Computed values

Calculations on double perovskite WNiSr$_{2}$O$_{6}$ (I4/m) with DFT-HSE06 (remark: not the ground state) yield a theoretical band gap of 3.9 eV. As measured, it has a band gap of 3.3 eV (powder, UV-vis diffuse reflectance).
Calculations on tetragonal Ti$_{2}$CaPbO$_{6}$ (I-42m) with DFT-PBE yield a theoretical band gap of 1.9 eV.
With PW91, we obtain for rhombohedral NbSrO$_{3}$ (R-3m) a theoretical band gap of 0.0 eV.
With GW (G₀W₀@PBE), we obtain for α-Li$_{3}$N a theoretical band gap of 1.6 eV. When Li3N (P6/mmm) is measured, the band gap is 2.2 eV (300 K).
With HSE06@PBE, we obtain for tetragonal WMoO$_{6}$ (P4mm) a theoretical band gap of 1.8 eV.
With LDA+U, we obtain for the (001) surface of TiGeO4 (I41/a) (5.1 Å film) a theoretical band gap of 3.0 eV.
With DFT-PBEsol, we obtain for a film with its surfaces parallel to the (110) planes of CsCl (about 8 Å thick, with silver in place of the outermost cesium) a theoretical band gap of 0.6 eV.
Calculations on a hexagonal VB$_{2}$(11-20) slab (film 9.0 angstroms in thickness) with DFT-r2SCAN yield a theoretical band gap of 0.0 eV. In experiments on bulk VB2 (P6/mmm), the band gap is 0 eV (a metal, no gap).